DFT results

Calculations on a (001)-oriented surface of Ca2 Cd1 O3 (Immm, #71) (film thickness 15.0 Å) with HISS yield a theoretical minimum vertical band gap of 3.197 eV.
Calculations on S1 Se2 Te3 Zn6 (P3m1, #156) with DFT (PBEsol) yield an E_f of -0.52 eV atom⁻¹.
Calculations on Ag1 K2 Se4 V1 (Fddd, #70) with DFT (LDA) yield a theoretical VBM–CBM gap of 0.94 eV.
Calculations on a neutral Zn vacancy in Sr2AgZn (P4/mmm) (32-atom cell, from the pure elements) with hybrid DFT (HSE06) (remark: doubtful: it includes the strain energy of another functional's geometry) yield a formation enthalpy of 0.51 eV.
Calculations on Ir6NiGa5 (Immm) with DFT (PBEsol) yield a lowest q = 0 optical phonon frequency ν_opt (minus sign if imaginary) of 74.32 1/cm.
Calculations on MnPd4Zn3 (Pmmm) with hybrid DFT (HSE06) yield an E_f of -0.72 eV atom⁻¹.
Calculations on the point defect Cu_Ni in Fe4 Mn1 Ni2 Pt3 (C2/m, #12) (substitution level 1/6) with AM05 yield a DOS within ~0.4 eV of E_F of 0.878 states/eV per atom, a spin polarisation near the Fermi level of -37.48 %, a total spin magnetic moment of the cell of 51.47 μB and a maximum site-projected spin moment of 3.283 μB.
With DFT (r2SCAN), we obtain for the point defect Cu_Fe (site 2 of 3) in Fe3 Ni1 Pt4 (Pmma, #51) (substitution level 1/12) (remark: doubtful: the cells may differ in a second way, such as a distortion that only some of them made, so their differences needn't come from the stated change) an energy of substitution of 0.16 eV.
With r2SCAN+rVV10, we obtain for Bi2 Br2 Mg1 Mn1 S4 (C2/m, #12) (remark: not the ground state) a maximum site-projected spin moment of 4.493 μB.
Calculations on the (010) surface of RaMg2S3 (Immm) (10.4 Å film) with DFT (PBEsol) yield a conduction band minimum below the vacuum level of 2.69 eV.
With hybrid DFT (HSE06), we obtain for the (10-10) surface of TaNi3 (P63/mmc) (8.8 Å film) a work function φ of 4.63 eV.
With DFT (PBEsol), we obtain for the point defect La_Sr in Ba2 Ca1 Sr1 (P4/mmm, #123) (substitution level 1/8) an energy of substitution of 0.54 eV.
With DFT (r2SCAN), we obtain for Bi substituting for Si in Co2HfSi2 (I4/mmm) (25% Bi) a DOS within ~0.4 eV of E_F of 0.502 states/eV per atom, a spin polarisation near the Fermi level of 4.42 %, a total spin magnetic moment of the cell of 2.972 μB and a maximum site-projected spin moment of 0.793 μB.
In experiments on Pd1 Sn3 Sr1 (I4mm), a = 4.793 Å (X-ray powder diffraction). With DFT (r2SCAN), we obtain for Pd1 Sn3 Sr1 (I4mm, #107) a lattice parameter a of 4.833 Å and a cell parameter along the c axis of 11.28 Å.
Calculations on Ru2Ni2Cu3 (R3m) with PET-OMat-S (machine-learned potential) yield a Hill-averaged shear modulus G_H of 83.64 GPa, a VRH Young's modulus of 219.0 GPa, a C11 of 338.7 GPa, a C12 of 145.3 GPa, a C13 of 108.3 GPa and a C33 of 322.8 GPa.
Calculations on the point defect Sc_Ga in rocksalt gallium(III) nitride (substitution level 1/16) with r2SCAN+D3(BJ)-ATM yield an energy of substitution of -3.84 eV.
Calculations on Fe6 Mn1 Ni8 Pt1 (I4mm, #107) with DFT (PBEsol) yield a lattice parameter a of 3.539 Å and a cell parameter along the c axis of 28.43 Å.
With r2SCAN+D3(BJ)+SOC, we obtain for the neutral point defect Sb_Mg in Cu2 Mg1 S4 Sb1 (I-42m, #121) (vs. pure elements, 32 atoms/cell) (remark: doubtful: it includes the strain energy of another functional's geometry) a formation enthalpy of 3.77 eV.
Calculations on Ge1 Hf1 S1 (P4/nmm, #129) with hybrid DFT (HSE06) yield a theoretical VBM–CBM gap of 0.00 eV.
With hybrid DFT (HSE06), we obtain for the point defect N_O (site 2 of 3) in Mo1 O5 Zr1 (C2/c, #15) (5% N doping) (remark: doubtful: it relaxed to a cell whose proportions differ from the given one's by over 8%) a theoretical largest eigenvalue gap in the neighborhood of the Fermi level of 2.767 eV, a theoretical E_LUMO − E_HOMO of 2.767 eV, a total spin magnetic moment of the cell of 1 μB and a maximum site-projected spin moment of 0.853 μB.
With r2SCAN+SOC, we obtain for Hf substituting for Zr (site 3 of 7) in Zr7TaC4N4 (Pm) (1 in 21) a DOS within ~0.4 eV of E_F of 0.290 states/eV per atom.
With DFT (r2SCAN), we obtain for the point defect Cu_Fe in Al3 Ba1 Fe1 (Pm-3m, #221) (substitution level 1/7) a DOS within ~0.4 eV of E_F of 0.370 states/eV per atom.
With rVV10, we obtain for the neutral point defect Vac_Te (site 3 of 7) in Mo3 S1 Te7 W1 (Cm, #8) (vs. pure elements, 24 atoms/cell) a formation enthalpy of 2.85 eV.
Calculations on cubic BaMoO3 with HSE12 yield a DOS within ~0.4 eV of E_F of 0.292 states/eV per atom.